Computed values

Calculations on CdAlPSe [R3m] with LDA (remark: without LO-TO splitting) yield an ω_max(Γ) of 412 cm-1.

With PBEsol, we obtain for ZrGeSb [P4/nmm] (ε_[001] = -1%, uniaxial) (remark: without LO-TO splitting) an ω_max(Γ) of 226 cm-1.

Calculations on In2Al2AsSb3 [P-4m2] with PET-OMAD-S (machine-learned potential) (remark: without LO-TO splitting) yield an ω_max(Γ) of 320 cm-1.

With HSE06, we obtain for Li2ZnSiSe4 [I-4] (remark: without LO-TO splitting) an ω_max(Γ) of 421 cm-1.

Calculations on ZrPtPdMg [F-43m] with SevenNet-0 (machine-learned potential) (remark: without LO-TO splitting) yield an ω_max(Γ) of 244 cm-1.

With rigid-ion Morse (force field), we obtain for ilmenite NiTiO3 [R-3] (remark: not the ground state; without LO-TO splitting) an ω_max(Γ) of 802 cm-1. Experimentally, it has a highest zone-centre phonon of 705 cm⁻¹ (powder, Raman spectroscopy).

Calculations on Be4CdS5 [I-4m2] with PBEsol (remark: without LO-TO splitting) yield an ω_max(Γ) of 634 cm-1.

Calculations on RbNaI2O6 [Pm] with HSE12s (remark: without LO-TO splitting) yield an ω_max(Γ) of 864 cm-1.

Calculations on B3 ZnO (ε_[001] = +2.4%, uniaxial) with r2SCAN (remark: without LO-TO splitting) yield an ω_max(Γ) of 400 cm-1. When unstrained ZnO (P63mc) is measured, the highest zone-centre phonon is 551.7 cm⁻¹ (single crystal, 10 K, inelastic neutron scattering).

Calculations on BeCd2Hg3Te6 [P3m1] with r2SCAN (remark: without LO-TO splitting) yield an ω_max(Γ) of 459 cm-1.

Calculations on MgZn2Ge3As6 [C2] with r2SCAN (remark: without LO-TO splitting) yield an ω_max(Γ) of 331 cm-1.

Calculations on Sc2GaN3 [I4/mmm] (at 6 GPa) with PBEsol (remark: without LO-TO splitting) yield an ω_max(Γ) of 669 cm-1.